Simulation summary

[MACE-MPA-0 (machine-learned potential)] Ga2 Y1 (space group P6/mmm, #191), uniaxial strain ∥ [0001]: +3% (remark: without LO-TO splitting): highest-frequency Γ mode without LO–TO splitting = 262 cm-1
[LDA] wurtzite SiGe (space group P63mc) (remark: without LO-TO splitting): highest-frequency Γ mode without LO–TO splitting = 413 cm-1; vs experimental value: Si0.5Ge0.5 (diamond-type random alloy, Fd-3m): highest zone-centre phonon 490 cm⁻¹ (film, 300 K, Raman scattering)
[MACE-MPA-0 (machine-learned potential)] Nb3 O8 Ta1 (space group C2/m, #12) (remark: without LO-TO splitting): highest-frequency Γ mode without LO–TO splitting = 614 cm-1
[PBEsol] Cd1 H6 Li2 Sr1 (space group P4/mmm, #123) (remark: without LO-TO splitting): highest-frequency Γ mode without LO–TO splitting = 1579 cm-1
[PET-OMat-S (machine-learned potential)] Al1 C2 Nb1 (space group P3m1, #156) (remark: doubtful; without LO-TO splitting): highest-frequency Γ mode without LO–TO splitting = 670 cm-1
[MACE-MPA-0 (machine-learned potential)] ScAlO3 (space group C2/m) (remark: without LO-TO splitting): highest-frequency Γ mode without LO–TO splitting = 742 cm-1
[SevenNet-0 (machine-learned potential)] Sn2Ge3Si3 (space group Pm) (remark: without LO-TO splitting): highest-frequency Γ mode without LO–TO splitting = 337 cm-1
[PBE] bromellite (BeO) (remark: without LO-TO splitting): highest-frequency Γ mode without LO–TO splitting = 860 cm-1; vs experimental value: highest zone-centre phonon 1097 cm⁻¹ (bromellite, Raman)
[PBEsol] C1 Hf1 N1 Ti1 (space group P4/mmm, #123) (remark: without LO-TO splitting): highest-frequency Γ mode without LO–TO splitting = 643 cm-1
[r²SCAN] TiWN2 (space group P-6m2), at 4 GPa (remark: without LO-TO splitting): highest-frequency Γ mode without LO–TO splitting = 635 cm-1
[MACE-MPA-0 (machine-learned potential)] Al1 C1 Ga1 O1 (space group P3m1, #156) (remark: doubtful: it relaxed to a cell whose proportions differ from the given one's by over 8%; without LO-TO splitting): highest-frequency Γ mode without LO–TO splitting = 646 cm-1
[PBE] N2 Sr1 (space group I4/mmm, #139) (remark: without LO-TO splitting): highest-frequency Γ mode without LO–TO splitting = 1474 cm-1
[PBEsol] Ge1 O2 (space group Pa3̄, #205), P = 12 GPa (remark: without LO-TO splitting): highest-frequency Γ mode without LO–TO splitting = 729 cm-1; vs experimental value: Ge1 O2 (rutile-type, P42/mnm) at ambient pressure: highest zone-centre phonon 873 cm⁻¹ (300 K, micro-Raman spectroscopy)
[PET-OMat-S (machine-learned potential)] Ge1 Sb2 Se1 Te3 (space group Imm2, #44) (remark: without LO-TO splitting): highest-frequency Γ mode without LO–TO splitting = 210 cm-1
[optB88-vdW] Ni1 Zr2 (space group I4/mcm, #140) (remark: without LO-TO splitting): highest-frequency Γ mode without LO–TO splitting = 241 cm-1
[PBEsol] rock-salt LiH, (111) in-plane biaxial strain of -3%, no out-of-plane cell relaxation (remark: without LO-TO splitting): highest-frequency Γ mode without LO–TO splitting = 692 cm-1; vs experimental value: unstrained LiH (Fm-3m): highest zone-centre phonon 590.4 cm⁻¹ (zone-centre TO phonon)